Crystal, Space group, System, expt., Theory, Remark, Theoretical band gap [eV]
MoRu₂Ni, "P6̄m2, no. 187", -, -, HSEsol, -, 0.00
BaMg₃C₄N₈, "R3̄m, no. 166", -, -, evGW0@PBEsol, -, 4.82
HfSn₂GeO₈, "C2/m, no. 12", in the HfTi₂GeO₈ lattice, -, PBE0, -, 5.52
SrZn₂AgGa, "I4mm, no. 107", -, -, HSE06 hybrid DFT, -, 0.00
Ni2CuIn, P4/mmm, -, -, HSEsol, -, 0.00
SnF₄, "I4̄3m, no. 217", -, -, RS-DDH, -, 7.56
CaZn3Se4, Pm, -, -, HSE06 hybrid DFT, -, 2.36
ZrMoN, P4/nmm, at 12 GPa, -, HSE06 hybrid DFT, -, 0.00
Sr₃STe₂, "P3̄m1, no. 164", -, -, GW (G₀W₀@LDA), -, 2.78
BaGa₂Si₂, "P3̄m1, no. 164", -, -, HISS+SOC, -, 0.00
TiV₂Mo₉, "Immm, no. 71", -, -, HSE06 hybrid DFT, -, 0.00
Ag₃Au₂Zn, "P4/mmm, no. 123", -, -, LDA (VWN), -, 0.00
Hf2ZrCN2, P3m1, "+3% uniaxial strain along [11-20], other dimensions held", -, HSE06 hybrid DFT, -, 0.00
HfZrAg, "P4/nmm, no. 129", -, -, BLYP, -, 0.00
Nb₂Ru₄Mo₃, "P3̄m1, no. 164", -, -, r²SCAN+SOC, -, 0.00
ScGaAl₂N₄, "Pmm2, no. 25", "(001)-plane biaxial strain: +4.5%, cell clamped out of plane", -, vdW-DF2, -, 2.41
RuNiCu, P4mm, -, -, HSE06 hybrid DFT, doubtful: it relaxed to a cell whose proportions differ from the given one's by over 8%, 0.00
BeZn₂S₃, "Imm2, no. 44", under an applied pressure of 9 GPa, -, HSE06 hybrid DFT, -, 3.94
TeSeO₆, "R3̄, no. 148", 1/1 SL, -, HSE06 hybrid DFT, -, 2.54
AgZn2I5, P1, at 4.5 GPa, -, DSH, -, 3.76
C54 TiSi₂, "Fddd, no. 70", uniaxial strain ε = +1.2% along [100], "unstrained TiSi2 (face-centred orthorhombic, Fddd): band gap 0 eV (a metal, no gap)", r2SCAN meta-GGA, -, 0.00
AlSe, P63/mmc, -, -, HSE06+D3(BJ), -, 0.00
NbAl₇, "Fm3̄m, no. 225", -, -, HSE06 hybrid DFT, -, 0.00
PbSnO₃, "R3̄, no. 148", in the CdSnO₃ lattice, "unstrained PbSnO3 (Fd-3m): band gap 2.8 eV (powder, UV-vis diffuse reflectance)", HSE06 hybrid DFT, -, 2.98